Calculated properties

| compound | space group | system | measured | method | remark | result |
|---|---|---|---|---|---|---|
| Co4Pt5 | I4/mmm | - | - | DFT-LDA | - | net spin moment 0.97 μB/atom |
| In5N4P | R3m | at 20 GPa | - | r2SCAN+SOC | - | average volume per atom 15.2 Å³ per atom |
| V6AlZn | Amm2 | - | - | r²SCAN | - | formation energy per atom -0.10 eV atom⁻¹ |
| scheelite LuVO4 | - | - | - | optB86b-vdW | - | formation energy per atom -3.17 eV atom⁻¹ |
| GaPSSe3 | P1 | - | - | r²SCAN | - | hole effective mass mh* harmonically averaged over directions 0.732 m_0 |
| Ga6AlSb7 | R3m | - | - | r²SCAN | - | hole effective mass mh* harmonically averaged over directions 0.074 m_0 |
| WC-type NbN | P-6m2 | -3% biaxial strain in the (10-10) plane | unstrained NbN (P-6m2): volume 10.44 Å³/atom (diffraction) | mBEEF | - | average volume per atom 10.2 Å³ per atom |
| rock-salt InAs | - | +2% biaxial strain parallel to (001), zero out-of-plane strain | - | PET-OMat-S (machine-learned potential) | - | energy difference ΔE with respect to the unstrained lattice 8.355 meV per atom; average of the two in-plane principal stresses (tension taken as positive) 2.479 GPa |
| SbAlPAs | P-4m2 | - | - | PET-MAD-S 1.6 (machine-learned potential) | - | average volume per atom 26.1 Å³ per atom |
| YTeF | P63mc | - | - | PBEsol+D3(BJ) | - | formation energy per atom -2.45 eV atom⁻¹ |
| Zr5Co | P4/mmm | under +1.5% shear between [100] and [001] | - | r²SCAN | without LO-TO splitting | highest-frequency Γ mode without LO–TO splitting 206 1/cm |
| Al4Se4BrClI2 | P1 | lattice fixed to that of Al4Te4BrClI2 | - | evGW0@PBEsol | - | calculated smallest valence-to-conduction band gap at the same k-point 3.930 eV |